DFT (PBEsol) run on AlBNSb [R3m] finished: calculated Eg = 0.0 eV
PET-OMat-S+D3(BJ) (machine-learned potential) run on YScGaN3 [P3m1] finished: isotropic shear modulus μ (Hill approximation) = 75.28 GPa, Hill-averaged Young's modulus = 198.7 GPa, elastic stiffness constant C11 = 328.7 GPa, elastic stiffness constant C12 = 133.5 GPa, elastic stiffness constant C13 = 91.55 GPa, elastic stiffness constant C33 = 359.2 GPa
GW (G0W0@PBE) run on cubic barium stannate, P = 10 GPa finished: calculated Eg = 3.1 eV [experiment: BaSnO3 (cubic perovskite, Pm-3m) at ambient pressure: band gap = 2.99 eV (single crystal, 300 K, optical absorption)]
DFT (PBEsol) run on WMoN [R3m] (remark: without LO-TO splitting) finished: highest optical phonon frequency at Γ = 641 cm⁻¹
MACE-MPA-0 (machine-learned potential) run on Ta2NbN3 [P-6] finished: elastic stiffness constant C44 = 96.02 GPa, polycrystalline Poisson's ratio ν (Hill average) = 0.374, longitudinal sound speed in the polycrystalline material = 6.388 km s⁻¹, S-wave velocity of the polycrystalline material = 2.865 km s⁻¹, ΘD (elastic) = 428.0 K
DFT (PBEsol) run on AlMo3 [P4/mmm] finished: incompressibility = 225 GPa
PBE+U run on delafossite LaCuO2 [R-3m], P = 4 GPa finished: atomic volume = 18 A^3/atom [experiment: LaCuO2 (R-3m) at ambient pressure: volume = 18.10 Å³/atom (diffraction)]
DFT (PBE) run on ZrTi2C3 [Immm] finished: average DOS within approximately ±0.2 eV of the Fermi level = 0.153 states/eV per atom